When trigonal Zn₂Cu₂Ge (P3̄m1) is calculated with HSE06, the calculated band gap is 0.00 eV. We ran SevenNet-l3i5 (machine-learned potential) on trigonal ordered Sc₂In₀.₅Ga₀.₅S (P3̄m1) ((2,2) superlattice) and found that its bulk modulus is 90 GPa. When L12 Co₃V is calculated with vdW-DF3-opt2, the density of states within about 0.4 eV of the Fermi level is 0.968 states/eV per atom. When tetragonal AgRuW₂ (P4/mmm) is calculated with HSEsol, the calculated band gap is 0.00 eV. We ran PBEsol on tetragonal YCaSe₂ (P4/mmm) and found that its density of states within about 0.4 eV of the Fermi level is 0.309 states/eV per atom. We ran HSE06 on a sheet of Ge2SeTe (two layers, parallel, Se over a deeper Ge) and found that its calculated band gap is 0.00 eV. We ran PBEsol on tetragonal Pt₄IrCoMn₂ (P4/mmm) ((2,2) superlattice) (remark: not the ground state; doubtful) and found that its magnetocrystalline anisotropy (positive for an easy axis) is 0.911 meV/atom and its magnetocrystalline anisotropy per volume (positive for an easy axis) is 10.66 MJ/m³. Experiment gives GaAs (F-43m) a volume of 22.59 Å³/atom (diffraction). We ran GFN1-xTB (tight binding) on wurtzite GaAs (P6₃mc) and found that its volume is 24.1 Å³ per atom. When tetragonal ordered Hf₀.₅Zr₀.₅In₃ (I4mm) ((1,1) superlattice) is calculated with TM, the density of states within about 0.4 eV of the Fermi level is 0.315 states/eV per atom. We ran r²SCAN on hexagonal NiFeGe₂ (P6/mmm) ((1,1) superlattice) (remark: doubtful) and found that its volume is 14.3 Å³ per atom. When NiAs-type AlP (P6₃/mmc) is calculated with LAK, the volume is 15.9 Å³ per atom. When tetragonal Pd₄Nb (I4/m) is calculated with PET-OMAD-S (machine-learned potential), the volume is 14.9 Å³ per atom. When SrCaRh2O2 (P-4m2) (1 + 1 superlattice) is calculated with r²SCAN, the volume is 16.8 Å³ per atom. We ran PET-OMat-S (machine-learned potential) on TiSnS4 (I-4) (1 + 1 superlattice) and found that its bulk modulus is 11 GPa. We ran PET-OMAD-S (machine-learned potential) on AgAlGaS3Br (Cm) (1 + 1 superlattice) and found that its formation energy is -0.77 eV per atom. When LiYbAg2Sb2 (P-3m1) is calculated with r²SCAN, the volume is 22.2 Å³ per atom.